Q: What does PET-MAD-S 1.6 (machine-learned potential) give for In$_{2}$AlSbAs$_{2}$ (Imm2, #44)?
A: The softest optical mode frequency at q = 0 (negative if unstable) is 47.89 1/cm.

Q: What does PBE+D3(BJ) give for 2H-SnS$_{2}$ (pressurized to 6 GPa)?
A: The softest optical mode frequency at q = 0 (negative if unstable) is 218.5 1/cm and the average high-frequency dielectric constant is 10.29.
When SnS2 (P-3m1) at ambient pressure is measured, the electronic permittivity is 7.6 (in the basal plane).

Task: estimate the PET-MAD-S 1.6+D3(BJ) (machine-learned potential) result for HfO2 (P42/nmc).
Answer: softest optical mode frequency at q = 0 (negative if unstable) 63.18 1/cm

Task: estimate the MACE-MPA-0 (machine-learned potential) result for the mercury lutetium oxide HgLu$_{2}$O$_{4}$ (I4/mmm, #139).
Answer: softest optical mode frequency at q = 0 (negative if unstable) -234.7 1/cm

Q: What does SevenNet-0 (machine-learned potential) give for the yttrium tantalum oxide YTaO$_{4}$ (P$\bar{4}$m2, #115) (cell parameters taken from InTaO$_{4}$)?
A: The softest optical mode frequency at q = 0 (negative if unstable) is -115.7 1/cm.

Task: estimate the MACE-MPA-0 (machine-learned potential) result for the sodium gold sulfide NaAu$_{3}$S$_{2}$ (Fd$\bar{3}$m, #227).
Answer: softest optical mode frequency at q = 0 (negative if unstable) -27.87 1/cm

Task: estimate the PBE+D3(BJ) result for the gold bromide AuBr (P4$_{2}$/ncm, #138) (+1.6% (001) biaxial strain, out-of-plane dimension fixed).
Answer: softest optical mode frequency at q = 0 (negative if unstable) 19.96 1/cm, average high-frequency dielectric constant 5.879 and long-wavelength refractive index n$_{∞}$ averaged over polarisation directions 2.425

Q: What does PET-OMAD-S (machine-learned potential) give for the lithium tungsten oxide Li$_{4}$WO$_{4}$ (I4/m, #87)?
A: The softest optical mode frequency at q = 0 (negative if unstable) is 226.4 1/cm.

Task: estimate the PET-OMAD-S (machine-learned potential) result for γ-CuTi-type TiAg.
Answer: softest optical mode frequency at q = 0 (negative if unstable) 141.6 1/cm

Task: estimate the PET-MAD-S 1.6 (machine-learned potential) result for SnPb2S3 (Immm) (+4.5% biaxial strain in the (001) plane, other dimensions held).
Answer: softest optical mode frequency at q = 0 (negative if unstable) -141.4 1/cm

Q: What does optB88-vdW give for the titanium tungsten telluride TiWTe$_{8}$ (P422, #89)?
A: The softest optical mode frequency at q = 0 (negative if unstable) is 18.31 1/cm.

Q: What does PBEsol give for Ag$_{5}$PS$_{4}$Cl$_{2}$ (Amm2, #38)?
A: The softest optical mode frequency at q = 0 (negative if unstable) is 22.04 1/cm, the average high-frequency dielectric constant is 7.000 and the long-wavelength refractive index n$_{∞}$ averaged over polarisation directions is 2.646.